First-principles data

tetragonal CsRbLi<sub>2</sub>Se<sub>2</sub> (space group P4mm) by PET-MAD-S 1.6 (machine-learned potential) (remark: without LO-TO splitting) -> highest-frequency Γ mode without LO–TO splitting 342 cm^-1
tetragonal ZrTi<sub>2</sub>InB (space group P4/mmm) by DFT-PBEsol (remark: without LO-TO splitting) -> highest-frequency Γ mode without LO–TO splitting 667 cm^-1
tetragonal FePb<sub>2</sub> (space group P4<sub>2</sub>/mnm) by DFT-r2SCAN (remark: not the ground state; without LO-TO splitting) -> highest-frequency Γ mode without LO–TO splitting 215 cm^-1
CdSnSiO5 (space group C2/c), at 16 GPa by MACE-MPA-0 (machine-learned potential) (remark: without LO-TO splitting) -> highest-frequency Γ mode without LO–TO splitting 988 cm^-1
orthorhombic AgPS (space group Pnma), +2.4% biaxial strain in the (001) plane by PET-OMAD-S (machine-learned potential) (remark: without LO-TO splitting) -> highest-frequency Γ mode without LO–TO splitting 500 cm^-1
anti-CdI2-type dititanium oxide by HISS (remark: without LO-TO splitting) -> highest-frequency Γ mode without LO–TO splitting 513 cm^-1
tetragonal InAl<sub>2</sub>N<sub>3</sub> (space group I-4m2) by DFT-PBEsol (remark: without LO-TO splitting) -> highest-frequency Γ mode without LO–TO splitting 714 cm^-1
Hf4PdPt3Ge4 (space group P-43m) by DFT-HSE06 (remark: without LO-TO splitting) -> highest-frequency Γ mode without LO–TO splitting 216 cm^-1
rhombohedral In<sub>2</sub>Al<sub>2</sub>P<sub>3</sub>Sb (space group R3m) by DFT-PBEsol (remark: without LO-TO splitting) -> highest-frequency Γ mode without LO–TO splitting 428 cm^-1
cubic MgHf<sub>3</sub>As<sub>4</sub> (space group Pm-3m) by MACE-MPA-0 (machine-learned potential) (remark: without LO-TO splitting) -> highest-frequency Γ mode without LO–TO splitting 247 cm^-1
trigonal tellurium (space group P3<sub>1</sub>21), -1% uniaxial strain along [0001] by PBEsol+D3 (remark: doubtful: it relaxed to a cell whose proportions differ from the given one's by over 8%; without LO-TO splitting) -> highest-frequency Γ mode without LO–TO splitting 129 cm^-1 [measured: unstrained Te (crystalline tellurium, P3121): highest zone-centre phonon = 142 cm⁻¹ (Raman scattering)]
orthorhombic MgZn<sub>2</sub>SeTe<sub>2</sub> (space group Imm2), +2.25% shear strain between [100] and [010] by DFT-PBEsol (remark: without LO-TO splitting) -> highest-frequency Γ mode without LO–TO splitting 271 cm^-1
rhombohedral Pt<sub>5</sub>Zn<sub>3</sub> (space group R-3m) by PET-MAD-S 1.6 (machine-learned potential) (remark: without LO-TO splitting) -> highest-frequency Γ mode without LO–TO splitting 216 cm^-1
monoclinic iodine (space group P2/c), +1% biaxial strain in the (001) plane by rVV10 (remark: without LO-TO splitting) -> highest-frequency Γ mode without LO–TO splitting 140 cm^-1 [measured: unstrained I (Cmce): highest zone-centre phonon = 189.7 cm⁻¹ (Raman spectroscopy)]
tetragonal ScRh<sub>2</sub>NiB (space group P4/mmm), +3% biaxial strain in the (110) plane by DFT-PBEsol (remark: without LO-TO splitting) -> highest-frequency Γ mode without LO–TO splitting 592 cm^-1
Hf2ZrTi3N6 (space group C2/m), at 3 GPa by DFT-PBEsol (remark: without LO-TO splitting) -> highest-frequency Γ mode without LO–TO splitting 570 cm^-1
InBSb2 (space group P-4m2) by PET-MAD-S 1.6 (machine-learned potential) (remark: without LO-TO splitting) -> highest-frequency Γ mode without LO–TO splitting 511 cm^-1
rhombohedral Cd<sub>2</sub>Sn<sub>2</sub>S<sub>3</sub>Se (space group R3m) by optB88-vdW (remark: without LO-TO splitting) -> highest-frequency Γ mode without LO–TO splitting 229 cm^-1
In5NP4 (space group Imm2) by DFT-PBEsol (remark: without LO-TO splitting) -> highest-frequency Γ mode without LO–TO splitting 496 cm^-1
RuPt (space group P4/mmm), +1.8% shear strain between [100] and [001] by DFT-PBEsol (remark: without LO-TO splitting) -> highest-frequency Γ mode without LO–TO splitting 214 cm^-1
orthorhombic HfAlSi (space group Fdd2) by PET-OMAD-S (machine-learned potential) (remark: without LO-TO splitting) -> highest-frequency Γ mode without LO–TO splitting 325 cm^-1
trigonal Ta<sub>3</sub>Co<sub>2</sub>Cu (space group P-3m1) by DFT-PBEsol (remark: without LO-TO splitting) -> highest-frequency Γ mode without LO–TO splitting 240 cm^-1
rhombohedral SrGeF (space group R-3m) by DFT-r2SCAN (remark: without LO-TO splitting) -> highest-frequency Γ mode without LO–TO splitting 281 cm^-1
trigonal CdIr<sub>2</sub>Sn<sub>2</sub> (space group P-3m1), +3% biaxial strain in the (0001) plane, other dimensions held by DFT-r2SCAN (remark: without LO-TO splitting) -> highest-frequency Γ mode without LO–TO splitting 177 cm^-1